r2SCAN+rVV10 run on K2BaBi3O9 (P-3m1, #164) finished: modulus of rigidity = 82 GPa, Young's modulus (Y) = 202 GPa
r2SCANh run on BeCdGe2P4 (I-4, #82) finished: calculated electronic band gap = 1.8 eV
r2SCAN+rVV10 run on post-perovskite CaPtO3 finished: density = 8.32 g cm⁻³, formation energy ΔE_cp relative to the most competing phases = -36 meV/atom, cohesive energy E_c = 5.23 eV per atom
DFT-r2SCAN run on YCo2B2 (I4/mmm, #139) finished: transport spin polarization (negative if minority spins dominate) = 0.00 %, smallest principal value of the plasma frequency tensor = 3.90 eV, ω_p (maximum over directions) = 5.07 eV, resistivity scaling figure of merit ρ_0 × λ = 14.3 10⁻¹⁶ Ω m², ρλ along the best axis = 10.0 10⁻¹⁶ Ω m², highest ρλ among the transport axes = 18.2 10⁻¹⁶ Ω m²
AMSET without the carriers' screening of phonons (r2SCAN's bands fitted to HSE06's, with spin-orbit coupling) run on NaBiTe2 (R-3m, #166) finished: electron mobility at 600 K (AMSET) = 40 cm²/Vs, AMSET power factor at 600 K and optimal electron doping = 4.4 μW/(cm K²), n-type Seebeck coefficient S (10¹⁹ cm⁻³, 600 K, AMSET) = -245 μV K⁻¹, peak n-type ZT at 600 K with an assumed lattice thermal conductivity = 0.22, AMSET electron mobility along the second-best axis at 600 K = 58 cm²/Vs, inverse electron lifetime due to polar phonons in the impurity-free crystal at 600 K = 168.4 per ps
r2SCAN+U run on BaPdS2 (Cmcm, #63) finished: density = 4.94 g cm⁻³, formation energy ΔE_cp relative to the most competing phases = 5 meV/atom
DFT-HSE06 run on half-Heusler hafnium nickel tin (F-43m, #216), temperature: 300 finished: largest principal value of the lattice thermal conductivity tensor at 300 K (HSE06, phonon BTE) = 18.84 W/m·K, direction-averaged LTC in the isotopically pure limit at 300 K (phonon BTE at the HSE06 level) = 19.77 W/m·K, relative contribution of four-phonon processes to the scattering of heat-carrying modes at 300 K, from the Boltzmann transport equation with HSE06 = 3.4 %, phonon MFP at 50% of cumulative κ_L at 300 K from the HSE06 Boltzmann transport equation = 70.2 nm, a-axis lattice thermal conductivity at 300 K (BTE, HSE06) = 18.84 W/m·K, κ_ph,b (300 K, HSE06 BTE) = 18.84 W/m·K; vs lab value: thermal conductivity 6.7 W/(m K) (300 K)
Boltzmann equation in the hybrid HSE06+D3 run on SbSe2 (C2/m, #12) (remark: relaxed again to a c axis 7% shorter than its try's) finished: κ_ph anisotropy ratio (max/min, 300 K, HSE06-BTE) = 4.77, ratio of coherences' conductivity κ_C to total lattice thermal conductivity at 300 K (Boltzmann equation, HSE06) = 17.00 %, mean ratio of phonon linewidth to phonon frequency at 300 K from the Boltzmann equation with HSE06 force constants = 5.40 %, lattice thermal conductivity along the least conductive direction at 300 K (BTE, HSE06) = 0.50 W/m·K, orientation-averaged phonon thermal conductivity at 300 K calculated with the HSE06 hybrid functional = 1.35 W/m·K
Boltzmann equation in r2SCAN run on alpha-zinc orthovanadate finished: coherence fraction κ_C/(κ_P + κ_C) at 300 K from r2SCAN BTE calculations = 16.82 %, lattice thermal conductivity anisotropy ratio κ_max/κ_min at 300 K (BTE, r2SCAN) = 1.26, smallest eigenvalue of the κ_L tensor at 300 K (r2SCAN-BTE) = 3.03 W/m·K, average frequency-normalised phonon linewidth at 300 K (Boltzmann transport, r2SCAN) = 3.88 %, average lattice thermal conductivity at 300 K (r2SCAN) = 3.3 W/m·K
DFT-r2SCAN run on HfZr2Ir3 (Immm, #71) finished: density = 14.34 g cm⁻³, formation energy ΔE_cp relative to the most competing phases = 0 meV/atom, cohesive energy E_c = 7.53 eV per atom, total DOS at the Fermi energy = 0.30 per eV per atom
r2SCAN+rVV10 run on BiTa7O19 (P-6c2, #188) finished: bulk modulus K = 202 GPa
an index that was given by hand run on Ta2Os5SiB2 (P4/mbm, #127), gap: HSE06, wavelength: 248, period: 100, width: 30, height: 150 (remark: with an index that was given by hand) finished: WGP extinction ratio at 248 nm = 33.3 dB, wire-grid polarizer transmittance at 248 nm = 49 %, film n at 248 nm = 2.38, k (film, λ = 248 nm) = 2.94